Computed values

cubic Bi<sub>2</sub>Na<sub>6</sub>SC<sub>4</sub>O<sub>16</sub> (Fd-3, no. 203) was studied in r²SCAN, where its length of lattice vector a equals 14.36 Å, its ρ equals 3.999 g/cc and its average nearest-neighbour interatomic distance equals 1.624 Å.

Within revM11, rock-salt CdS ((111)-plane biaxial strain: +3.6%) is found to have a computed E<sub>g</sub> (direct) of 7.034 eV. In experiments on unstrained CdS (P63mc), the band gap is 2.4 eV (295 K).

tetragonal Al<sub>5</sub>RhTa (P4/mmm, no. 123) was studied in r²SCAN, where its single-crystal elastic constant C33 equals 255.7 GPa, its single-crystal elastic constant C44 equals 80.39 GPa, its ν<sub>H</sub> equals 0.278, its longitudinal wave speed c<sub>L</sub> in a polycrystal equals 6.191 km/s, its polycrystalline transverse sound velocity equals 3.435 km/s and its Debye characteristic temperature from elastic data equals 451.9 K.

Within GGA-PBEsol, tetragonal Cd<sub>4</sub>SSe<sub>2</sub>Te (I-42m, no. 121) is found to have a Debye characteristic temperature from elastic data of 182.8 K.

triclinic V<sub>2</sub>TiHfSe<sub>2</sub>Te<sub>6</sub> (P1, no. 1) (using the HfTiZr<sub>2</sub>Se<sub>2</sub>Te<sub>6</sub> cell parameters) was studied in r2SCAN+D3(BJ)-ATM, where its near-Fermi-level density of states (DOS, window half-width ≈ 0.4 eV) equals 0.504 states/eV per atom, its spin polarization near the Fermi level equals 55.71 % and its largest local spin magnetic moment μ<sub>spin</sub> equals 1.732 μB.

Within DFT-LDA, MgSc2Fe (P4/mmm) (-2% biaxial strain in the (001) plane) is found to have a cell volume per atom of 18.1 Å³/atom.

Within PET-MAD-S 1.6 (machine-learned potential), tetragonal RhTi (P4/mmm, no. 123) (uniaxially strained by -1.5% along [001]) is found to have a cell volume per atom of 14.8 Å³/atom. In experiments on unstrained RhTi (P4/mmm), the volume is 14.95 Å³/atom (diffraction).

orthorhombic ZnCuRhMg (Pmmm, no. 47) was studied in optPBE-vdW, where its near-Fermi-level density of states (DOS, window half-width ≈ 0.2 eV) equals 0.281 states/eV per atom and its average v<sub>F</sub> equals 6.481 10⁵ m/s.

Within r²SCAN, tetragonal LuYP (P4/nmm, no. 129) is found to have a near-Fermi-level density of states (DOS, window half-width ≈ 0.2 eV) of 0.605 states/eV per atom.

Sr2TeI2 (R-3m) was studied in DFT-LDA, where its bulk modulus equals 23 GPa.

orthorhombic CH<sub>3</sub>SiNO (Pnma, no. 62) was studied in PBEsol+D3(BJ), where its computed E<sub>g</sub> (direct) equals 4.856 eV.

Within GGA-PBEsol, tetragonal NiPt<sub>2</sub>Fe<sub>2</sub>Mn (P4/mmm, no. 123) (remark: not the ground state) is found to have a near-Fermi-level density of states (DOS, window half-width ≈ 0.2 eV) of 0.897 states/eV per atom, a spin polarization near the Fermi level of -35.30 % and a largest local spin magnetic moment μ<sub>spin</sub> of 3.393 μB.

tetragonal Nb<sub>2</sub>CaLi<sub>2</sub>O<sub>7</sub> (I4/mmm, no. 139) was studied in SCAN, where its cell volume per atom equals 11.8 Å³/atom.

triclinic C<sub>12</sub>H<sub>4</sub>P<sub>2</sub>Se<sub>2</sub> (P-1, no. 2) was studied in rVV10, where its cell volume per atom equals 14.3 Å³/atom.

Within r2SCAN+rVV10, monoclinic TiHf<sub>3</sub>S<sub>6</sub>Se<sub>2</sub> (C2/m, no. 12) is found to have a heat of formation of -1.71 eV atom⁻¹.

tetragonal Ga<sub>4</sub>Au<sub>3</sub>NiCa<sub>2</sub> (P-4m2, no. 115) (+3.6% biaxial strain parallel to (100), zero out-of-plane strain) was studied in r²SCAN, where its computed energy gap equals 0.00 eV.

Within DFT-LDA, monoclinic In<sub>2</sub>TlCsICl<sub>3</sub> (Cm, no. 8) (remark: doubtful: it includes the strain energy of another functional's geometry) is found to have a heat of formation of -1.11 eV atom⁻¹.

monoclinic C<sub>2</sub>H<sub>12</sub>F<sub>6</sub>N<sub>6</sub>Ti (C2/m, no. 12) ((001)-plane biaxial strain: +2.4%) was studied in r2SCAN+D3(BJ), where its ΔE vs. the undeformed cell equals 2.408 meV per atom and its average in-plane normal stress (+ tensile, − compressive) equals 1.634 GPa.

Within PBEsol+SOC, tetragonal Al<sub>3</sub>Ni<sub>2</sub>Co<sub>3</sub>Ti<sub>2</sub> (P4mm, no. 99) is found to have a near-Fermi-level density of states (DOS, window half-width ≈ 0.2 eV) of 0.796 states/eV per atom and a largest local spin magnetic moment μ<sub>spin</sub> of 0.003 μB.

Within M06, ScIn3S6 (R-3) (+1% biaxial strain in the (10-10) plane) is found to have a computed E<sub>g</sub> (direct) of 2.499 eV.

Within DFT-LDA, FeRh2Ge (I4/mmm) (spins parallel) is found to have a net magnetization of 0.86 μB per atom. Experiment gives FeRh2Ge (phase not stated) a saturation moment per atom of 0.547 μB (77 K, in 3 kOe).

tetragonal CoPt<sub>6</sub>Si<sub>7</sub> (P4/mmm, no. 123) was studied in GGA-PBEsol, where its bulk modulus equals 205 GPa.

monoclinic CaAg<sub>2</sub>I<sub>4</sub> (C2/m, no. 12) was studied in vdW-DF, where its hole effective mass m<sub>h</sub>* harmonically averaged over directions equals 0.660 m_0.

hexagonal V<sub>2</sub>MgB<sub>6</sub> (P6/mmm, no. 191) was studied in TPSS, where its near-Fermi-level density of states (DOS, window half-width ≈ 0.2 eV) equals 0.259 states/eV per atom.